With DFT-PBEsol, we obtain for the neutral point defect V_Te (site 7 of 7) in rhombohedral MgCd5ZnTe7 (R3m, #160) (42-atom supercell) a computed largest gap near EF of 0.796 eV and a computed highest occupied to lowest unoccupied eigenvalue gap of 0.796 eV.
Calculations on monoclinic Sr2CoZnO2Se2 (Cm, #8) with r2SCANh yield a computed largest gap near EF of 2.582 eV, a computed highest occupied to lowest unoccupied eigenvalue gap of 2.582 eV and a maximum local spin moment of 2.382 Bohr magnetons.
Calculations on trigonal Ga9TeSe5S3 (P3, #143) (far configuration) with rVV10 yield a computed largest gap near EF of 0.252 eV and a computed highest occupied to lowest unoccupied eigenvalue gap of 0.252 eV.
Measurements on undoped ZnMoO4 (P2/c) find a band gap of 3.17 eV (powder, diffuse reflectance). With DFT (LDA), we obtain for the point defect Ga_Zn in β-zinc molybdate (substituted fraction x = 1/4) a computed largest gap near EF of 2.117 eV and a computed highest occupied to lowest unoccupied eigenvalue gap of 0.000 eV.
Experiment gives YScO3 (phase not stated) a band gap of 5.8 eV (film, co-sputtered on Ge). Calculations on the neutral point defect F_i in rhombohedral yttrium scandate (R-3, #148) (40-atom supercell) with LC-ωPBE (remark: doubtful) yield a computed largest gap near EF of 8.486 eV.
With DFT-HSE06, we obtain for the point defect Cd_Zn in monoclinic ZnTiSiO5 (Cc, #9) (substituted fraction x = 1/4) a computed largest gap near EF of 4.654 eV and a computed highest occupied to lowest unoccupied eigenvalue gap of 4.654 eV.
Calculations on the point defect Cd_Ga (site 1 of 2) in tetragonal ordered Ga0.75Al0.25Sb (P-4m2, #115) (substituted fraction x = 1/12) with DFT-HSE06 yield a computed largest gap near EF of 0.785 eV and a computed highest occupied to lowest unoccupied eigenvalue gap of 0.000 eV.
Calculations on the neutral point defect Cd_Te (next to 6 Pb) in trigonal Pb2CdSeTe2 (P3m1, #156) (24-atom supercell) with M06-SX yield a computed largest gap near EF of 0.569 eV and a computed highest occupied to lowest unoccupied eigenvalue gap of 0.000 eV.
Calculations on the point defect Co_Al (site 1 of 3) in hexagonal ScAl2N3 (P-6m2, #187) (substituted fraction x = 1/12) with DFT-HSE06 yield a computed largest gap near EF of 2.504 eV, a computed highest occupied to lowest unoccupied eigenvalue gap of 2.504 eV, a net magnetic moment of the simulation cell (spin only) of 2 Bohr magnetons and a maximum local spin moment of 1.788 Bohr magnetons.
With HISS, we obtain for the point defect N_O in rhombohedral AcOH (R-3m, #166) (substituted fraction x = 1/8) (remark: doubtful) a computed largest gap near EF of 2.432 eV.
With evGW0@r2SCAN, we obtain for the point defect Ga_Al in rhombohedral perovskite BiAlO3 (substituted fraction x = 1/8) a computed largest gap near EF of 4.059 eV and a computed highest occupied to lowest unoccupied eigenvalue gap of 4.059 eV.
Calculations on monoclinic boron disulfide (P21/c, #14) with DSH yield a computed largest gap near EF of 4.155 eV and a computed highest occupied to lowest unoccupied eigenvalue gap of 4.155 eV.
Calculations on a neutral K vacancy in K2SrZn2S4 (C2/m) (27-atom cell) with DFT-HSE06 (remark: doubtful: the run may have ended in a false, metastable or unconverged electronic or spin state) yield a computed largest gap near EF of 3.326 eV, a net magnetic moment of the simulation cell (spin only) of 0.000 Bohr magnetons and a maximum local spin moment of 0.053 Bohr magnetons.
Calculations on the neutral point defect Cl_i in rhombohedral FrIBrCl (R3m, #160) (32-atom supercell) with DFT-HSE06 yield a computed largest gap near EF of 1.553 eV, a computed highest occupied to lowest unoccupied eigenvalue gap of 1.553 eV, a net magnetic moment of the simulation cell (spin only) of 1 Bohr magnetons and a maximum local spin moment of 0.427 Bohr magnetons.
Calculations on monoclinic CdHgZn6Te8 (Cm, #8) with DFT (LDA) yield a computed largest gap near EF of 0.418 eV and a computed highest occupied to lowest unoccupied eigenvalue gap of 0.418 eV.
With DFT-HSE06, we obtain for the neutral point defect V_Bi (site 1 of 2) in rhombohedral TiBi2FeO6 (R3, #146) (30-atom supercell) (remark: doubtful) a computed largest gap near EF of 3.045 eV and a computed highest occupied to lowest unoccupied eigenvalue gap of 3.045 eV.
With DFT-HSE06, we obtain for orthorhombic lanthanum indate (Pnma, #62) a computed largest gap near EF of 4.338 eV and a computed highest occupied to lowest unoccupied eigenvalue gap of 4.338 eV.
Calculations on the neutral point defect Li_i in triclinic MgPb6S7 (P-1, #2) (28-atom supercell) with AM05 yield a computed largest gap near EF of 0.730 eV and a computed highest occupied to lowest unoccupied eigenvalue gap of 0.000 eV.
Calculations on orthorhombic TaCl3Br (Immm, #71) with PBE0 yield a computed largest gap near EF of 2.877 eV and a computed highest occupied to lowest unoccupied eigenvalue gap of 2.877 eV.
Calculations on the neutral point defect V_C (site 3 of 4) in monoclinic ordered Sn0.125Si0.875C (C2, #5) (48-atom supercell) with r2SCAN+D3(BJ) (remark: doubtful: the run may have ended in a false, metastable or unconverged electronic or spin state) yield a computed largest gap near EF of 1.246 eV and a computed highest occupied to lowest unoccupied eigenvalue gap of 0.367 eV.
With DFT-r2SCAN, we obtain for the point defect As_Sb (site 2 of 4) in orthorhombic In2Al3PSb4 (Imm2, #44) (substituted fraction x = 1/20) a computed largest gap near EF of 0.695 eV and a computed highest occupied to lowest unoccupied eigenvalue gap of 0.695 eV.
Calculations on tetragonal In2GaAlN4 (P-42m, #111) with r2SCAN+SOC yield a computed largest gap near EF of 1.155 eV and a computed highest occupied to lowest unoccupied eigenvalue gap of 1.155 eV.
With DFT-HSE06, we obtain for the neutral point defect S_Pt in a sheet of Hf2Pt2S3Se5 (36-atom supercell) a computed largest gap near EF of 1.393 eV and a computed highest occupied to lowest unoccupied eigenvalue gap of 1.393 eV.
Calculations on a neutral K-on-Rb antisite (site 2 of 2) in TlKRb2Br4 (P2/m) (32-atom simulation cell) with DD-r2SCANH yield a computed largest gap near EF of 6.335 eV and a computed highest occupied to lowest unoccupied eigenvalue gap of 6.335 eV.
As measured, undoped SrSnO3 (perovskite, Pnma) has an optical gap of 4.06 eV. Calculations on the point defect Pb_Sn in rhombohedral strontium stannate (R-3c, #167) (substituted fraction x = 1/8) with evGW0@r2SCAN yield a computed largest gap near EF of 3.320 eV and a computed highest occupied to lowest unoccupied eigenvalue gap of 3.320 eV.
When undoped Hf3N4 (I-43d) is measured, the band gap is 1.8 eV (at an unstated temperature, by x-ray absorption and emission). Calculations on the point defect Ti_Hf in cubic hafnium(IV) nitride (substituted fraction x = 1/12) with DFT-HSE06 yield a computed largest gap near EF of 1.714 eV and a computed highest occupied to lowest unoccupied eigenvalue gap of 1.714 eV.
In the lab, undoped CeO2 (fluorite, Fm-3m) shows a band gap of 3.23 eV (diffuse reflectance). Calculations on the point defect Ge_O in fluorite ceria (6.25% Ge doping) with DFT-HSE06 yield a computed largest gap near EF of 2.126 eV and a computed highest occupied to lowest unoccupied eigenvalue gap of 1.061 eV.
In experiments on undoped In2S3 (I41/amd), the band gap is 2.1 eV. Calculations on the point defect Pd_In in epsilon-indium sulfide (substituted fraction x = 1/12) with DFT-HSE06 yield a computed largest gap near EF of 0.925 eV, a computed highest occupied to lowest unoccupied eigenvalue gap of 0.000 eV, a net magnetic moment of the simulation cell (spin only) of 1 Bohr magnetons and a maximum local spin moment of 0.498 Bohr magnetons.
With RS-DDH, we obtain for the neutral point defect V_B in monoclinic RaCuB2O5 (C2, #5) (27-atom supercell) (remark: doubtful) a computed largest gap near EF of 2.715 eV.
Calculations on trigonal CaMnF6 (P312, #149) with BEEF-vdW yield a computed largest gap near EF of 2.448 eV and a computed highest occupied to lowest unoccupied eigenvalue gap of 2.448 eV.
With DFT-HSE06, we obtain for a neutral S vacancy (site 6 of 8) in BeCdZn2S4 (Cm) (32-atom cell) a computed largest gap near EF of 2.255 eV and a computed highest occupied to lowest unoccupied eigenvalue gap of 2.255 eV.
Calculations on trigonal CdZn3S3Se (P3m1, #156) with DD-RSH-CAM yield a computed largest gap near EF of 2.252 eV and a computed highest occupied to lowest unoccupied eigenvalue gap of 2.252 eV.